DFT results

* VMoSe$_{3}$S [P3m1, #156], lattice parameters set to WMoSe$_{3}$S values: HSE06+D3(BJ)-ATM magnetic moment 0.17 μB per atom
* Hg$_{3}$S$_{2}$Se [R3, #146]: Stillinger-Weber (force field) (remark: without LO-TO splitting) highest zone-center phonon 342 cm⁻¹
* IrRhNiAl$_{3}$ [P3m1, #156]: vdW-DF-C09 formation energy -0.83 eV per atom
* TiRuIrAl [P4mm], +3.6% biaxial strain in the (110) plane: r²SCAN theoretical band gap 0.00 eV
* Bi$_{3}$SbTe$_{6}$, atomically thin sheet, uniaxial ε = +2% along the shortest lattice translation: rev-vdW-DF2 (remark: doubtful) electron affinity 4.71 eV
* cubic Na$_{3}$SbSe$_{4}$, (001)-plane biaxial strain: +2.4%, cell clamped out of plane: PBE+D3(BJ) energy relative to the unstrained cell 4.450 meV/atom, mean in-plane stress, positive in tension 1.211 GPa
* cubic Ca$_{3}$NAs: PBE+D3 theoretical band gap 0.69 eV
* ordered In$_{0.625}$Ga$_{0.375}$Te$_{0.375}$Se$_{0.625}$ [Cm, #8]: SevenNet-l3i5+D3(BJ) (machine-learned potential) lowest optical phonon at the zone centre (negative if imaginary) 15.16 cm⁻¹
* Na2Ag2SeTe [P4mm]: PBE+D3 elastic constant C33 61.53 GPa, elastic constant C44 16.32 GPa, Poisson's ratio (Hill average) 0.309, longitudinal speed of sound in a polycrystal 3.308 km/s, transverse speed of sound in a polycrystal 1.739 km/s, elastic Debye temperature 202.4 K
* CdZn3O4 [I-42m]: r²SCAN (remark: doubtful) lattice constant c 9.293 Å
* K$_{3}$ClBr$_{2}$ [P$\bar{6}$m2, #187], ordered P$\bar{6}$m2 structure with 19% unlike-atom pairs: PBEsol+D3 (remark: doubtful: it includes the strain energy of another functional's geometry) energy relative to the P-6m2 order with 38% unlike pairs 1.885 meV/atom
* Ca3GeO [Imma]: MACE-MPA-0 (machine-learned potential) volume 21.7 Å³ per atom; vs experiment: Ca3GeO (Pm-3m): volume = 21.14 Å³/atom (diffraction)
* NiPdGe$_{2}$ [Pmn2$_{1}$, #31], ε$_{biax}$ = -3% in the (001) plane: r²SCAN lattice constant a 3.414 Å, lattice constant b 5.391 Å, lattice constant c 6.271 Å, density 8.931 g/cm³, mean distance to the nearest neighbour 2.403 Å, shortest distance from Ni to its first shell of neighbours 2.420 Å
* Zr$_{2}$HfCN$_{2}$ [I4/mmm, #139], lattice parameters set to Ti$_{2}$HfCN$_{2}$ values: GGA-PBEsol resistivity times mean free path, ρλ (along c) 9.131 10⁻¹⁶ Ω m²
* GeWO$_{5}$ [Pm, #6], under 12 GPa: AM05 theoretical band gap 0.00 eV
* NiCl2, sheet, +2.4% biaxial strain in its plane: HSE ionization energy 8.12 eV